Nb2OsNiSn2 [No. 122]
functional: PET-OMat-S (machine-learned potential)
enthalpy of formation: -0.21 eV per atom

ZnPb2HgS4 [No. 111]
functional: PET-OMat-S (machine-learned potential)
cell volume per atom: 29.4 Å^3/atom

Sc2HfN [No. 71]
functional: r2SCAN meta-GGA
a: 3.303 angstrom
lattice parameter b: 4.379 angstrom
length of lattice vector c: 10.02 angstrom
calculated density: 6.469 g cm⁻³
average nearest-neighbor distance: 2.217 angstrom

Hg7Se3Te4 [No. 160]
functional: DFT (PBEsol)
remark: without LO-TO splitting
highest-frequency Γ mode without LO–TO splitting: 167 cm^-1

ZnNi5V4O16 [No. 12]
functional: MACE-MPA-0 (machine-learned potential)
incompressibility: 120 GPa

Zr8AsP3 [No. 107]
functional: DFT (PBEsol)
calculated band gap E_g: 0.00 eV

TaNbSi2C4 [No. 156], -1.5% biaxial strain in the (10-10) plane
functional: optB88-vdW
calculated band gap E_g: 0.00 eV

Sr2SbCl [R-3m]
functional: HSE12
calculated minimum direct band gap: 1.819 eV
directional harmonic mean hole mass ⟨1/m_h*⟩⁻¹: 0.540 m_0

Ti2Co [No. 139], at 4 GPa
functional: DFT (PBEsol)
calculated band gap E_g: 0.00 eV
observed: Ti2Co (Fd-3m) at ambient pressure: band gap = 0 eV (a metal, no gap)

ZrNi2Cu [No. 123]
functional: MACE-MPA-0 (machine-learned potential)
enthalpy of formation: -0.24 eV per atom

PtCu3 [No. 65]
functional: PET-MAD-S 1.6 (machine-learned potential)
enthalpy of formation: -0.13 eV per atom
observed: PtCu3 (Pm-3m): formation enthalpy = -43.2 kJ/mol

Ba2SrO3 [Cmcm], at 1.5 GPa
functional: r2SCAN meta-GGA
static k value: 18.3

löllingite (iron diarsenide)
functional: PET-OMAD-S (machine-learned potential)
incompressibility: 142 GPa

SnSi3 [No. 63], -3% biaxial strain in the (001) plane, other dimensions held
functional: LAK
calculated band gap E_g: 0.00 eV

omega-iron
functional: MACE-MPA-0 (machine-learned potential)
min. optical phonon freq. at Γ (imag. as negative): -181.7 cm^-1

Ni2CuSb [No. 225]
functional: DFT (PBEsol)
N(E) within ~0.2 eV of E_F: 0.499 states/eV per atom
mean Fermi speed: 6.298 10⁵ m/s
intraband plasma frequency ω_p (isotropic average): 6.544 eV
directionally averaged resistivity–mean free path product: 7.518 10⁻¹⁶ Ω m²